DFT results

| Compound | Symmetry | Case | expt. | Theory | Remark | Net magnetic moment [μB/atom] |
|---|---|---|---|---|---|---|
| L12 Fe3Pt | Pm-3m | +3% biaxial strain in the (111) plane, other dimensions held | unstrained Fe0.75Pt0.25 (Pm-3m): saturation moment per atom = 2.15 μB | DFT-HSE06 | - | 2.45 |
| hexagonal Mn-Pd compound MnPd5 | P-62m, No. 189 | +2.25% shear strain between [1-100] and [11-20] | - | TM | not the ground state | 0.87 |
| orthorhombic In3TiAl2Sb6 (indium titanium aluminum antimonide) | Pmm2, No. 25 | - | - | HISS | - | 0.08 |
| cubic Fr2CsCuF6 (francium cesium copper fluoride) | Fm-3m, No. 225 | - | - | DFT-PBEsol | - | 0.20 |
| monoclinic Rh-Co-Ga compound Rh3CoGa2 | P2/m, No. 10 | - | - | HISS | - | 0.49 |
| L10 NiFe | P4/mmm | +1.2% shear strain between [001] and [100] | unstrained Fe0.5Ni0.5 (alloy, Fm-3m): saturation moment per atom = 1.56 μB (single crystal, 300 K, disordered, volume magnetization) | DFT-HSE06 | doubtful: it relaxed to a cell whose proportions differ from the given one's by over 8% | 2.06 |
| monoclinic Rh-Co-Ni compound Rh2Co3Ni | C2/m, No. 12 | - | - | PBEsol+SOC | - | 1.12 |
| orthorhombic Ag2FeSiS4 | Fmm2, No. 42 | - | - | DFT-r2SCAN | - | 0.00 |